First-principles data

According to PBEsol, KCuF₃ in #221 has an electronic DOS in a window of about ±0.4 eV centered on the Fermi energy of 0.329 states/eV per atom.

At the PBE level, the neutral V_Si defect in Si₂GeO₆ in #5 (supercell size: 36 atoms, reference: pure elements) shows a formation energy E_f of 14.03 eV.

According to PBE, the Ga₃AlAs₃Sb (112̄0) surface in #156 (8.3 Å thick layer) has a conduction band minimum below the vacuum level of 3.91 eV.

According to PBE+U+D3, SnCuO₂ in #99 has an electronic DOS in a window of about ±0.2 eV centered on the Fermi energy of 0.388 states/eV per atom and a ⟨vF⟩ of 3.550 10⁵ m/s.

In the lab, WS2 (R3m) shows an electron affinity of 3.62 eV (film, 1 layer, inverse photoemission with UPS). According to optB88-vdW, a sheet of WS₂ in #194 (2-layer) has a conduction band minimum below the vacuum level of 4.14 eV.

According to PBE, TiTaSi₄ in #38 (remark: doubtful: it includes the strain energy of another functional's geometry) has a ΔEf of -0.41 eV atom⁻¹.

At the PBE level, a sheet of ordered In₀.₅Ga₀.₅Te shows an ionization energy of 5.35 eV.

At the PBEsol level, the (10-10) surface of Ta2TiC3 in P-3m1 (8.1 Å film) shows an electronic DOS in a window of about ±0.2 eV centered on the Fermi energy of 0.383 states/eV per atom.